Simulation summary

Formula	Space group	System	experiment	Method	Remark	Calculated band gap [eV]
NdAsO3	P21/m	-	-	HSE06	4f levels left out	3.9
Mg6 O8 Si1	No. 225	-	-	HSE06	-	6.8
H1 Li1 Mg1 O4 Ta2	No. 188	-	-	HSE06	-	2.6
RbK2TbV2O8	P-3m1	-	-	HSE06	4f levels left out	5.0
B1 S1	No. 12	-	B1 S1 (rhombohedral layered r-B1 S1, R-3m): band gap 3.1 eV (powder, 300 K, UV-visible absorption spectroscopy)	HSE06	-	3.3
Al1 Ge2 La1 O9 Sr2	No. 15	-	-	HSE06	-	5.2
As2 Ga2 Ge1	No. 44	-	-	evGW0	-	1.3
O12 Pb1 Sn1 Ti2 W2	No. 7	-	-	HSE06	-	2.7
La1 O3 Sr2	No. 139	-	-	r²SCAN+rVV10	-	0.0
ordered InAs0.125P0.875	No. 216	-	-	HSE06	-	1.3
Al1 La3 O6	No. 36	-	-	HSE06	-	5.8
Cl6 Ge3 Te2	No. 14	-	-	r²SCAN+rVV10	-	0.6
LiNbO3-type FeScO3	-	-	-	r²SCAN+U	-	3.0
K2TeSe	P31m	-	-	HSE06+D3	-	1.1
Ge1 O6 Sr2 Ti1	No. 123	-	-	HSE06	-	3.4
Ge2 H1 N3	No. 176	-	-	r²SCAN	-	2.5
Ag1 Cu3 O2	No. 166	-	-	r²SCAN+U	-	1.0
Ba5Nb4O15	P-3m1	-	band gap 3.59 eV (powder, UV-vis diffuse reflectance)	DD-r²SCANH with spin-orbit coupling	-	4.9
In1 Li1 S1 Se1	No. 160	-	-	HSE06	-	1.9
Bi3 Pb1	No. 160	NM calculation	-	r²SCAN+rVV10	-	0.0
Al2 Mg1 Se4	No. 121	-	-	HSE06	-	3.1
CdGa4P4S	R3m	-	-	DD-r²SCANH with spin-orbit coupling	-	2.5
Cl1 Cu1 In2 Se3	No. 8	-	-	HSE06+D3	-	1.3
CsSrBi	P4/nmm	-	-	DD-r²SCANH with spin-orbit coupling	-	1.5